Formula	Space group	Case	Theory	Remark	Result	lab value
YGa₂	P6/mmm	on the r2SCAN structure	RPA	-	E_form -0.74 eV per atom	formation enthalpy -204 kJ/mol, or -0.706 eV per atom (give or take 0.024, by direct synthesis calorimetry)
NaBrO₃	P2₁3	-	revPBE+D3	-	mean atomic volume 15.4 Å3/atom	volume 15.09 Å³/atom (diffraction)
rock-salt YbSe	Fm-3m	-	B3LYP	-	incompressibility 46 GPa	bulk modulus 61 GPa (powder, high-pressure X-ray diffraction)
YB4	P4/mbm	-	r2SCAN+rVV10	-	E_coh 6.58 eV per atom	-
FeO	Fm-3m	-	RPBE	-	local spin moment on Fe 3.38 Bohr magnetons	ordered moment 4.03 μB (for Fe, for the composition Fe₀.₉₉O, at 8 K, by neutron diffraction, on a powder)
Mn₃B₄	Immm	-	r2SCAN	-	E_coh 5.31 eV per atom	-
LiNiPO4	Pnma	-	optB86b-vdW	-	local spin moment on Ni 1.54 Bohr magnetons	ordered moment 2.2 μB (olivine, for Ni)
Cu3N	Pm-3m	-	r2SCAN+rVV10	without LO-TO splitting	top zone-centre optical mode 680 1/cm	Cu3N (cubic anti-ReO3, Pm-3m): highest zone-centre phonon 629.1 cm⁻¹ (film, FTIR reflectivity and transmissivity)
NiTa₂O₆	P4₂/mnm	-	r2SCAN+D3, with HSE06's ε∞	-	static dielectric constant ε0 28.8	static permittivity 25 (ceramic, at microwave frequency)
CsHoZnTe3	Cmcm	-	HSE06+D3	4f levels left out	calculated smallest direct band-gap energy Eg,dir 2.02 eV	band gap 2.12 eV (orthorhombic, approximate)
AgCd2GaS4	Pmn21	-	r2SCAN+D3	-	unit-cell parameter a 8.129 Å; b 6.887 Å; c-axis lattice parameter 6.599 Å	a = 8.139, b = 6.939, c = 6.601 Å (293 K, diffraction, on the paper's own axes)
CsPbI2Br	Pnma	on the r2SCAN+rVV10 structure	HSE06	-	calculated bandgap energy 2.38 eV	-
Heusler Rh₂MnGe	Fm3̄m	-	LDA	-	local spin moment on Rh 0.00 Bohr magnetons; local spin moment on Mn 3.24 Bohr magnetons	-
D03 Fe₃Si	-	-	vdW-DF2	-	E_form -0.11 eV per atom	formation enthalpy -93.8 kJ/mol (298 K)
Sr₄V₂O₄(Se₂O₅)(SeO₃)₄	Fdd2	-	SCAN	-	E_form -1.96 eV per atom	-
NaSb	P21/c	-	PBE+D3	-	mean atomic volume 28.1 Å3/atom	volume 29.80 Å³/atom (diffraction)